Computed values

Task: estimate the rVV10 result for AgBiW2O8 (P-1) (remark: doubtful: it includes the strain energy of another functional's geometry).
Answer: formation energy from the elements -1.88 eV/atom

Q: What does DD-PBE0 give for ZnTiN2 (I-42d) (+3.38% shear strain between [001] and [100])?
A: The computed lowest direct band-gap energy E$_{dir}$ is 3.542 eV.

Task: estimate the GGA-PBEsol result for Cd6ZnTe7 (R3m).
Answer: effective mass of electrons 0.06 m0

Q: What does HSE give for SrBeSbH (P3m1) (-3% uniaxial strain along [0001])?
A: The computed lowest direct band-gap energy E$_{dir}$ is 2.744 eV, the strain-induced change in total energy is 4.227 meV per atom and the uniaxial tensile stress (negative in compression) is -2.365 GPa.

Q: What does GGA-PBEsol give for V$_2$TiO$_5$ (#63)?
A: The magnetization M is 0.50 μB per atom.

Task: estimate the HSE result for Ba$_2$ErPO$_6$ (#225).
Answer: average DOS within approximately ±0.2 eV of the Fermi level 0.715 states/eV per atom, spin polarisation of the electronic states near the Fermi level -100 % and largest atomic spin magnetic moment 2.939 μ_B

Task: estimate the r²SCAN result for CoAs2O6 (P-31m) (remark: not the ground state; without LO-TO splitting).
Answer: top zone-centre optical mode 733 cm^-1

Q: What does rev-vdW-DF2 give for CdGa4Bi4Te (R3m) (+1.5% biaxial strain in the (11-20) plane)?
A: The computed band gap E$_g$ is 0.00 eV.

Q: What does r²SCAN give for ZnYSn$_2$ (#123)?
A: The formation energy from the elements is -0.42 eV/atom.

Task: estimate the r²SCAN result for Ca$_2$CdTe$_2$S (#71).
Answer: reciprocal of the direction-averaged inverse hole effective mass 0.483 m0

Q: What does r²SCAN give for NiO$_2$F$_2$ (#2) (ε_[010] = +2.4%, uniaxial)?
A: The computed lowest direct band-gap energy E$_{dir}$ is 0.989 eV.

Q: What does HSE12s+SOC give for WTa$_2$Mo$_6$ (#162)?
A: The average DOS within approximately ±0.2 eV of the Fermi level is 0.370 states/eV per atom.

Q: What does LDA give for ZrAuGa (#216)?
A: The reciprocal of the direction-averaged inverse hole effective mass is 0.270 m0.

Task: estimate the WC result for Tl$_3$BiTe$_4$ (#139) (remark: doubtful: it includes the strain energy of another functional's geometry).
Answer: formation energy from the elements -0.17 eV/atom

Measurements on TaNO (P21/c) find a smallest direct gap of 2.67 eV (powder, optical).
Q: What does LDA give for baddeleyite-type TaNO?
A: The computed lowest direct band-gap energy E$_{dir}$ is 2.067 eV.

Q: What does HSE give for Ba$_2$ZrSnO$_6$ (#225)?
A: The volumetric mass density is 6.725 g cm⁻³, the mean nearest-neighbor separation is 2.243 angstrom, the length of lattice vector a is 8.308 angstrom, the average distance from Sn to its 6 nearest neighbors is 2.067 angstrom and the average distance from Zr to its 6 nearest neighbors is 2.087 angstrom.

Q: What does MS2 give for Hf$_4$GeC$_3$ (#221)?
A: The volume per atom is 14.1 Å3/atom.

Q: What does r²SCAN give for AcBaIO2 (I4mm, tetragonal)?
A: The static dielectric constant is 12.5.

Task: estimate the SG4 result for In2Ga3As4Sb (R3m) (+2% biaxial strain in the (0001) plane).
Answer: volume per atom 26.7 Å3/atom

Task: estimate the SevenNet-l3i5 (machine-learned potential) result for SiGe$_3$ (#122).
Answer: formation energy from the elements 0.00 eV/atom

Task: estimate the HSE result for NiCuAl$_2$ (#225).
Answer: computed band gap E$_g$ 0.00 eV

Task: estimate the MACE-MPA-0 (machine-learned potential) result for Mg$_2$Cu$_3$S$_4$Te (#160).
Answer: volume per atom 21.8 Å3/atom

Task: estimate the LDA result for Sr$_2$ZnO$_3$ (#71).
Answer: mean high-frequency relative permittivity 4.539 and mean long-wavelength refractive index 2.131

Q: What does HSE give for Ta$_4$Mo$_5$ (#164) (remark: doubtful: it includes the strain energy of another functional's geometry)?
A: The formation energy from the elements is -0.21 eV/atom.

Task: estimate the r²SCAN+SOC result for ZrCuAg (#129) (keeping the ZrPdAg lattice).
Answer: average DOS within approximately ±0.2 eV of the Fermi level 0.502 states/eV per atom

Task: estimate the PET-OMat-S+D3(BJ) (machine-learned potential) result for MgCd2SeSTe (Cm) (+3% biaxial strain in the (001) plane) (remark: without LO-TO splitting).
Answer: top zone-centre optical mode 324 cm^-1

Q: What does GGA-PBEsol give for TiPt$_2$Ag (#139) (remark: without LO-TO splitting)?
A: The top zone-centre optical mode is 230 cm^-1.

Q: What does LDA give for HfNb$_2$C$_2$ (#71)?
A: The formation energy from the elements is -0.72 eV/atom.

Task: estimate the MS-PBEl result for Ag$_2$Ga$_2$Te$_3$S (#5) (remark: doubtful: it includes the strain energy of another functional's geometry).
Answer: ΔH$_{mix}$ relative to AgGaS$_2$ (I-42d) and AgGaTe$_2$ (I-42d) 23.63 meV per atom

Task: estimate the HSE result for InAl$_3$Sb$_2$P$_2$ (#156).
Answer: lowest optical phonon frequency at Γ (imaginary shown as negative) 43.23 cm^-1

Task: estimate the r²SCAN result for RuPt (#123).
Answer: average DOS within approximately ±0.2 eV of the Fermi level 1.358 states/eV per atom and avg. Fermi velocity v$_F$ 4.935 10⁵ m/s

Q: What does HSE give for Nb$_4$Pt (#69) (keeping the Nb$_4$Ni lattice)?
A: The computed band gap E$_g$ is 0.00 eV.